Computed values

We ran Boltzmann equation in r2SCAN on silver aluminum telluride (I-42d, #122) and found that its share of the lattice thermal conductivity that is tunnelling between modes at 300 K by the Boltzmann equation in r2SCAN is 4.96 %, its ratio of the best direction's lattice thermal conductivity to the worst's at 300 K by the Boltzmann equation in r2SCAN is 1.05, its lattice thermal conductivity in its worst direction at 300 K by the Boltzmann equation in r2SCAN is 1.56 W/(m K), its mean width of the phonons, as a share of their frequency, at 300 K by the Boltzmann equation in r2SCAN is 2.55 %, its mean lattice thermal conductivity at 300 K by the Boltzmann equation in r2SCAN is 1.62 W/(m K) and its mean lattice thermal conductivity in r2SCAN at 300 K in grains of 50 nm is 0.8 W/(m K).

As measured, CuAlTe2 (I-42d) has a thermal conductivity of 5.6 W/(m K) (300 K, less the electrons' part). When CuAlTe2 (I-42d) is calculated with Boltzmann equation in r2SCAN, the share of the lattice thermal conductivity that is tunnelling between modes at 300 K by the Boltzmann equation in r2SCAN is 1.13 %, the ratio of the best direction's lattice thermal conductivity to the worst's at 300 K by the Boltzmann equation in r2SCAN is 1.01, the lattice thermal conductivity in its worst direction at 300 K by the Boltzmann equation in r2SCAN is 9.70 W/(m K), the mean width of the phonons, as a share of their frequency, in r2SCAN at 300 K is 1.0 % and the mean lattice thermal conductivity at 300 K by the Boltzmann equation in r2SCAN is 9.77 W/(m K).

When Al₂CuAgSe₄ (I-42m, #121) is calculated with Boltzmann equation in r2SCAN, the share of the lattice thermal conductivity that is tunnelling between modes at 300 K by the Boltzmann equation in r2SCAN is 5.21 %, the ratio of the best direction's lattice thermal conductivity to the worst's at 300 K by the Boltzmann equation in r2SCAN is 1.63, the lattice thermal conductivity in its worst direction at 300 K by the Boltzmann equation in r2SCAN is 1.64 W/(m K), the mean width of the phonons, as a share of their frequency, at 300 K by the Boltzmann equation in r2SCAN is 3.12 % and the mean lattice thermal conductivity in r2SCAN at 300 K is 2.3 W/(m K).

We ran Boltzmann equation in r2SCAN on Cr₄MnZnS₈ (F-43m, #216) and found that its share of the lattice thermal conductivity that is tunnelling between modes at 300 K by the Boltzmann equation in r2SCAN is 2.00 % and its mean width of the phonons, as a share of their frequency, at 300 K by the Boltzmann equation in r2SCAN is 0.60 %.

When rocksalt barium sulfide (Fm-3m, #225) is calculated with Boltzmann equation in r2SCAN, the share of the lattice thermal conductivity that is tunnelling between modes at 300 K by the Boltzmann equation in r2SCAN is 0.75 %, the ratio of the best direction's lattice thermal conductivity to the worst's at 300 K by the Boltzmann equation in r2SCAN is 1.00, the lattice thermal conductivity in r2SCAN at 300 K in the worst direction is 7.59 W/(m K), the mean width of the phonons, as a share of their frequency, at 300 K by the Boltzmann equation in r2SCAN is 2.94 % and the mean lattice thermal conductivity at 300 K by the Boltzmann equation in r2SCAN is 7.59 W/(m K).

Experimentally, AlF3 (phase not stated) has a thermal conductivity of 0.31 W/(m K) (cross-plane, 0.194-0.544 um film on sapphire). We ran Boltzmann equation in r2SCAN on aluminum fluoride (Cmcm, #63) and found that its share of the lattice thermal conductivity that is tunnelling between modes at 300 K by the Boltzmann equation in r2SCAN is 8.23 %, its ratio of the best direction's lattice thermal conductivity to the worst's at 300 K by the Boltzmann equation in r2SCAN is 1.57, its lattice thermal conductivity in its worst direction at 300 K by the Boltzmann equation in r2SCAN is 8.87 W/(m K), its mean width of the phonons, as a share of their frequency, at 300 K by the Boltzmann equation in r2SCAN is 1.18 %, its mean lattice thermal conductivity at 300 K by the Boltzmann equation in r2SCAN is 11.05 W/(m K) and its mean lattice thermal conductivity in r2SCAN at 300 K in grains of 20 nm is 6.64 W/(m K).

We ran Boltzmann equation in r2SCAN on SnSr₂ (Pnma, #62) and found that its share of the lattice thermal conductivity that is tunnelling between modes at 300 K by the Boltzmann equation in r2SCAN is 12.00 %, its ratio of the best direction's lattice thermal conductivity to the worst's at 300 K by the Boltzmann equation in r2SCAN is 1.06, its lattice thermal conductivity in its worst direction at 300 K by the Boltzmann equation in r2SCAN is 1.02 W/(m K), its mean width of the phonons, as a share of their frequency, at 300 K by the Boltzmann equation in r2SCAN is 2.00 % and its mean lattice thermal conductivity at 300 K by the Boltzmann equation in r2SCAN is 1.06 W/(m K).

When HgCu₂SiSe₄ (I-42m, #121) is calculated with Boltzmann equation in r2SCAN+rVV10, the share of the lattice thermal conductivity that is tunnelling between modes at 300 K by the Boltzmann equation in r2SCAN is 8.26 %, the ratio of the best direction's lattice thermal conductivity to the worst's at 300 K by the Boltzmann equation in r2SCAN is 1.39, the lattice thermal conductivity in its worst direction at 300 K by the Boltzmann equation in r2SCAN is 1.04 W/(m K), the mean width of the phonons, as a share of their frequency, at 300 K by the Boltzmann equation in r2SCAN is 3.80 % and the mean lattice thermal conductivity at 300 K by the Boltzmann equation in r2SCAN is 1.31 W/(m K).

When Ca5CrN5 (C2/m) is calculated with Boltzmann equation in r2SCAN+rVV10, the share of the lattice thermal conductivity that is tunnelling between modes at 300 K by the Boltzmann equation in r2SCAN is 9.37 %, the ratio of the best direction's lattice thermal conductivity to the worst's at 300 K by the Boltzmann equation in r2SCAN is 1.62, the lattice thermal conductivity in its worst direction at 300 K by the Boltzmann equation in r2SCAN is 2.72 W/(m K), the mean width of the phonons, as a share of their frequency, at 300 K by the Boltzmann equation in r2SCAN is 2.24 % and the mean lattice thermal conductivity in r2SCAN with dispersion forces at 300 K is 3.83 W/(m K).

We ran Boltzmann equation in r2SCAN on BeGeAsP (Cc, #9) and found that its share of the lattice thermal conductivity that is tunnelling between modes at 300 K by the Boltzmann equation in r2SCAN is 0.10 %, its ratio of the best direction's lattice thermal conductivity to the worst's at 300 K by the Boltzmann equation in r2SCAN is 1.10, its lattice thermal conductivity in its worst direction at 300 K by the Boltzmann equation in r2SCAN is 45.93 W/(m K), its mean width of the phonons, as a share of their frequency, at 300 K by the Boltzmann equation in r2SCAN is 0.29 %, its mean lattice thermal conductivity at 300 K by the Boltzmann equation in r2SCAN is 47.84 W/(m K) and its mean lattice thermal conductivity in r2SCAN at 300 K in grains of 20 nm is 5.52 W/(m K).

We ran Boltzmann equation in r2SCAN on Bi2GeO5 (Cmc21) and found that its share of the lattice thermal conductivity that is tunnelling between modes at 300 K by the Boltzmann equation in r2SCAN is 26.46 %, its ratio of the best direction's lattice thermal conductivity to the worst's at 300 K by the Boltzmann equation in r2SCAN is 1.77, its lattice thermal conductivity in its worst direction at 300 K by the Boltzmann equation in r2SCAN is 1.07 W/(m K), its mean width of the phonons, as a share of their frequency, at 300 K by the Boltzmann equation in r2SCAN is 4.68 % and its mean lattice thermal conductivity in r2SCAN at 300 K is 1.47 W/(m K).

When Zn₂SiO₅ (Imm2, #44) is calculated with Boltzmann equation in r2SCAN, the share of the lattice thermal conductivity that is tunnelling between modes at 300 K by the Boltzmann equation in r2SCAN is 3.79 %, the ratio of the lattice thermal conductivity in r2SCAN at 300 K in the best direction to that in the worst is 1.29, the lattice thermal conductivity in r2SCAN at 300 K in the worst direction is 5.82 W/(m K), the mean width of the phonons, as a share of their frequency, in r2SCAN at 300 K is 2.3 % and the mean lattice thermal conductivity at 300 K by the Boltzmann equation in r2SCAN is 6.83 W/(m K).

When Nb₆Mg₃O₁₁ (P-3m1, #164) is calculated with Boltzmann equation in r2SCAN, the share of the lattice thermal conductivity that is tunnelling between modes at 300 K by the Boltzmann equation in r2SCAN is 1.81 %, the ratio of the best direction's lattice thermal conductivity to the worst's at 300 K by the Boltzmann equation in r2SCAN is 1.22, the lattice thermal conductivity in its worst direction at 300 K by the Boltzmann equation in r2SCAN is 15.84 W/(m K), the mean width of the phonons, as a share of their frequency, at 300 K by the Boltzmann equation in r2SCAN is 0.74 % and the mean lattice thermal conductivity in r2SCAN at 300 K is 18.1 W/(m K).

When lithium orthoantimonate (P2/c, #13) is calculated with Boltzmann equation in r2SCAN+rVV10, the share of the lattice thermal conductivity that is tunnelling between modes at 300 K by the Boltzmann equation in r2SCAN is 9.63 %, the ratio of the best direction's lattice thermal conductivity to the worst's at 300 K by the Boltzmann equation in r2SCAN is 1.38, the lattice thermal conductivity in its worst direction at 300 K by the Boltzmann equation in r2SCAN is 4.41 W/(m K), the mean width of the phonons, as a share of their frequency, at 300 K by the Boltzmann equation in r2SCAN is 3.33 % and the mean lattice thermal conductivity in r2SCAN with dispersion forces at 300 K is 5.12 W/(m K).

We ran Boltzmann equation in r2SCAN on Ga₂InN₃ (Cmc2₁, #36) and found that its share of the lattice thermal conductivity that is tunnelling between modes at 300 K by the Boltzmann equation in r2SCAN is 0.18 %, its ratio of the best direction's lattice thermal conductivity to the worst's at 300 K by the Boltzmann equation in r2SCAN is 1.10, its lattice thermal conductivity in its worst direction at 300 K by the Boltzmann equation in r2SCAN is 62.91 W/(m K), its mean width of the phonons, as a share of their frequency, at 300 K by the Boltzmann equation in r2SCAN is 0.26 % and its mean lattice thermal conductivity in r2SCAN at 300 K is 66.4 W/(m K).

As measured, CaMoO4 (I41/a) has a thermal conductivity of 3.97 W/(m K) (298 K). When scheelite-type calcium molybdate (I4₁/a, #88) is calculated with Boltzmann equation in r2SCAN, the share of the lattice thermal conductivity that is tunnelling between modes at 300 K by the Boltzmann equation in r2SCAN is 10.88 %, the ratio of the lattice thermal conductivity in r2SCAN at 300 K in the best direction to that in the worst is 1.09, the lattice thermal conductivity in r2SCAN at 300 K in the worst direction is 3.30 W/(m K), the mean width of the phonons, as a share of their frequency, in r2SCAN at 300 K is 2.4 % and the mean lattice thermal conductivity at 300 K by the Boltzmann equation in r2SCAN is 3.50 W/(m K).

We ran Boltzmann equation in r2SCAN on In₂ZnGeN₄ (I-42m, #121) and found that its share of the lattice thermal conductivity that is tunnelling between modes at 300 K by the Boltzmann equation in r2SCAN is 0.37 %, its ratio of the best direction's lattice thermal conductivity to the worst's at 300 K by the Boltzmann equation in r2SCAN is 1.00, its lattice thermal conductivity in r2SCAN at 300 K in the worst direction is 38.9 W/(m K), its mean width of the phonons, as a share of their frequency, at 300 K by the Boltzmann equation in r2SCAN is 0.76 % and its mean lattice thermal conductivity at 300 K by the Boltzmann equation in r2SCAN is 38.95 W/(m K).

We ran Boltzmann equation in r2SCAN on TiMgDy₂O₆ (P2₁/c, #14) and found that its share of the lattice thermal conductivity that is tunnelling between modes at 300 K by the Boltzmann equation in r2SCAN is 9.62 %, its ratio of the best direction's lattice thermal conductivity to the worst's at 300 K by the Boltzmann equation in r2SCAN is 1.09, its lattice thermal conductivity in r2SCAN at 300 K in the worst direction is 5.01 W/(m K), its mean width of the phonons, as a share of their frequency, at 300 K by the Boltzmann equation in r2SCAN is 2.48 % and its mean lattice thermal conductivity at 300 K by the Boltzmann equation in r2SCAN is 5.16 W/(m K).

When InLiF₄ (Pbcn, #60) is calculated with Boltzmann equation in r2SCAN, the share of the lattice thermal conductivity that is tunnelling between modes at 300 K by the Boltzmann equation in r2SCAN is 14.75 %, the ratio of the best direction's lattice thermal conductivity to the worst's at 300 K by the Boltzmann equation in r2SCAN is 2.39, the lattice thermal conductivity in its worst direction at 300 K by the Boltzmann equation in r2SCAN is 1.78 W/(m K), the mean width of the phonons, as a share of their frequency, at 300 K by the Boltzmann equation in r2SCAN is 3.51 %, the mean lattice thermal conductivity at 300 K by the Boltzmann equation in r2SCAN is 3.21 W/(m K) and the mean lattice thermal conductivity in r2SCAN at 300 K in grains of 20 nm is 1.99 W/(m K).

When RaGe₆N₈ (Imm2, #44) is calculated with Boltzmann equation in r2SCAN, the share of the lattice thermal conductivity that is tunnelling between modes at 300 K by the Boltzmann equation in r2SCAN is 2.31 %, the mean width of the phonons, as a share of their frequency, at 300 K by the Boltzmann equation in r2SCAN is 0.78 % and the mean lattice thermal conductivity in r2SCAN at 300 K is 10.6 W/(m K).

In experiments on CaZrO3 (Pnma), the thermal conductivity is 4.6 W/(m K) (commercial dielectric ceramic grade). When orthorhombic calcium zirconate (Pnma, #62) is calculated with Boltzmann equation in r2SCAN, the share of the lattice thermal conductivity that is tunnelling between modes at 300 K by the Boltzmann equation in r2SCAN is 15.00 %, the ratio of the best direction's lattice thermal conductivity to the worst's at 300 K by the Boltzmann equation in r2SCAN is 1.17, the lattice thermal conductivity in its worst direction at 300 K by the Boltzmann equation in r2SCAN is 3.96 W/(m K), the mean width of the phonons, as a share of their frequency, at 300 K by the Boltzmann equation in r2SCAN is 2.80 % and the mean lattice thermal conductivity at 300 K by the Boltzmann equation in r2SCAN is 4.34 W/(m K).

We ran Boltzmann equation in r2SCAN on Cd₂SrP₂ (P-3m1, #164) and found that its share of the lattice thermal conductivity that is tunnelling between modes at 300 K by the Boltzmann equation in r2SCAN is 1.64 %, its ratio of the best direction's lattice thermal conductivity to the worst's at 300 K by the Boltzmann equation in r2SCAN is 1.29, its lattice thermal conductivity in its worst direction at 300 K by the Boltzmann equation in r2SCAN is 3.46 W/(m K), its mean width of the phonons, as a share of their frequency, at 300 K by the Boltzmann equation in r2SCAN is 1.76 %, its mean lattice thermal conductivity at 300 K by the Boltzmann equation in r2SCAN is 4.13 W/(m K) and its mean lattice thermal conductivity in r2SCAN at 300 K in grains of 20 nm is 1.57 W/(m K).

When Zn₂GeS₄ (I-42m, #121) is calculated with Boltzmann equation in r2SCAN, the share of the lattice thermal conductivity that is tunnelling between modes at 300 K by the Boltzmann equation in r2SCAN is 0.64 %, the ratio of the best direction's lattice thermal conductivity to the worst's at 300 K by the Boltzmann equation in r2SCAN is 1.62, the lattice thermal conductivity in its worst direction at 300 K by the Boltzmann equation in r2SCAN is 10.40 W/(m K), the mean width of the phonons, as a share of their frequency, at 300 K by the Boltzmann equation in r2SCAN is 1.35 %, the mean lattice thermal conductivity at 300 K by the Boltzmann equation in r2SCAN is 12.56 W/(m K) and the mean lattice thermal conductivity in r2SCAN at 300 K in grains of 20 nm is 2.21 W/(m K).

When AlAg₂BSe₄ (I-4, #82) is calculated with Boltzmann equation in r2SCAN, the share of the lattice thermal conductivity that is tunnelling between modes at 300 K by the Boltzmann equation in r2SCAN is 22.36 %, the ratio of the best direction's lattice thermal conductivity to the worst's at 300 K by the Boltzmann equation in r2SCAN is 1.34, the lattice thermal conductivity in its worst direction at 300 K by the Boltzmann equation in r2SCAN is 0.59 W/(m K), the mean width of the phonons, as a share of their frequency, at 300 K by the Boltzmann equation in r2SCAN is 4.68 % and the mean lattice thermal conductivity at 300 K by the Boltzmann equation in r2SCAN is 0.72 W/(m K).

We ran Boltzmann equation in r2SCAN on Y3AlS6 (Cmc21) and found that its share of the lattice thermal conductivity that is tunnelling between modes at 300 K by the Boltzmann equation in r2SCAN is 7.18 %, its ratio of the best direction's lattice thermal conductivity to the worst's at 300 K by the Boltzmann equation in r2SCAN is 1.54, its lattice thermal conductivity in r2SCAN at 300 K in the worst direction is 2.54 W/(m K), its mean width of the phonons, as a share of their frequency, at 300 K by the Boltzmann equation in r2SCAN is 1.49 % and its mean lattice thermal conductivity at 300 K by the Boltzmann equation in r2SCAN is 3.39 W/(m K).

When SrTe₃O₈ (C2/c, #15) is calculated with Boltzmann equation in r2SCAN, the share of the lattice thermal conductivity that is tunnelling between modes at 300 K by the Boltzmann equation in r2SCAN is 6.75 %, the ratio of the best direction's lattice thermal conductivity to the worst's at 300 K by the Boltzmann equation in r2SCAN is 2.08, the lattice thermal conductivity in its worst direction at 300 K by the Boltzmann equation in r2SCAN is 3.13 W/(m K), the mean width of the phonons, as a share of their frequency, at 300 K by the Boltzmann equation in r2SCAN is 1.52 % and the mean lattice thermal conductivity in r2SCAN at 300 K is 4.44 W/(m K).

We ran Boltzmann equation in r2SCAN on ordered ZnGeAs₀.₅P₁.₅ (C2, #5) and found that its share of the lattice thermal conductivity that is tunnelling between modes at 300 K by the Boltzmann equation in r2SCAN is 0.32 %, its ratio of the best direction's lattice thermal conductivity to the worst's at 300 K by the Boltzmann equation in r2SCAN is 1.14, its lattice thermal conductivity in its worst direction at 300 K by the Boltzmann equation in r2SCAN is 26.57 W/(m K), its mean width of the phonons, as a share of their frequency, at 300 K by the Boltzmann equation in r2SCAN is 0.71 % and its mean lattice thermal conductivity at 300 K by the Boltzmann equation in r2SCAN is 27.97 W/(m K).

We ran Boltzmann equation in r2SCAN on GaGeO₃ (P-31m, #162) and found that its share of the lattice thermal conductivity that is tunnelling between modes at 300 K by the Boltzmann equation in r2SCAN is 1.59 %, its ratio of the best direction's lattice thermal conductivity to the worst's at 300 K by the Boltzmann equation in r2SCAN is 1.49, its lattice thermal conductivity in r2SCAN at 300 K in the worst direction is 20.09 W/(m K), its mean width of the phonons, as a share of their frequency, at 300 K by the Boltzmann equation in r2SCAN is 1.28 % and its mean lattice thermal conductivity at 300 K by the Boltzmann equation in r2SCAN is 26.67 W/(m K).

We ran Boltzmann equation in r2SCAN on SrGe4O9 (P321) and found that its share of the lattice thermal conductivity that is tunnelling between modes at 300 K by the Boltzmann equation in r2SCAN is 29.02 % and its mean width of the phonons, as a share of their frequency, at 300 K by the Boltzmann equation in r2SCAN is 2.13 %.

When Ca3Ga2N4 (C2/c) is calculated with Boltzmann equation in r2SCAN, the share of the lattice thermal conductivity that is tunnelling between modes at 300 K by the Boltzmann equation in r2SCAN is 11.39 %, the ratio of the best direction's lattice thermal conductivity to the worst's at 300 K by the Boltzmann equation in r2SCAN is 1.39, the lattice thermal conductivity in its worst direction at 300 K by the Boltzmann equation in r2SCAN is 4.08 W/(m K), the mean width of the phonons, as a share of their frequency, at 300 K by the Boltzmann equation in r2SCAN is 2.32 %, the mean lattice thermal conductivity at 300 K by the Boltzmann equation in r2SCAN is 4.72 W/(m K) and the mean lattice thermal conductivity in r2SCAN at 300 K in grains of 20 nm is 2.34 W/(m K).

When CuHg2GaS4 (I-4) is calculated with Boltzmann equation in r2SCAN+rVV10, the share of the lattice thermal conductivity that is tunnelling between modes at 300 K by the Boltzmann equation in r2SCAN is 11.91 %, the ratio of the best direction's lattice thermal conductivity to the worst's at 300 K by the Boltzmann equation in r2SCAN is 1.21, the lattice thermal conductivity in its worst direction at 300 K by the Boltzmann equation in r2SCAN is 0.75 W/(m K), the mean width of the phonons, as a share of their frequency, at 300 K by the Boltzmann equation in r2SCAN is 3.62 % and the mean lattice thermal conductivity at 300 K by the Boltzmann equation in r2SCAN is 0.86 W/(m K).

We ran Boltzmann equation in r2SCAN on VHo₃O₆ (R-3, #148) and found that its share of the lattice thermal conductivity that is tunnelling between modes at 300 K by the Boltzmann equation in r2SCAN is 13.29 % and its mean width of the phonons, as a share of their frequency, at 300 K by the Boltzmann equation in r2SCAN is 2.87 %.